Calculations on Ba3DyRu2O9 (P63/mmc) with HSE06 (remark: 4f levels left out) yield a computed smallest valence-to-conduction band separation at the same k-point of 1.70 eV.
With HSE06, we obtain for tetragonal holmium orthovanadate (No. 88) (remark: 4f levels left out) a computed smallest valence-to-conduction band separation at the same k-point of 4.46 eV. Experimentally, HoVO4 (I41/amd) has a band gap of 3.79 eV (optical absorption).
With HSE06+D3, we obtain for Lu2Te3 (R-3m) a computed smallest valence-to-conduction band separation at the same k-point of 2.18 eV, a computed electronic band gap Eg with SOC included of 0.93 eV, a mass density of 7.86 g/cc and an energy above the lowest-energy combination of other phases of 72 meV/atom. Experimentally, Lu2Te3 (Fddd) has a density of 7.8 g/cm³.
Calculations on monoclinic Rb4AsCl3 (No. 4) with HSE06 yield a computed smallest valence-to-conduction band separation at the same k-point of 1.37 eV.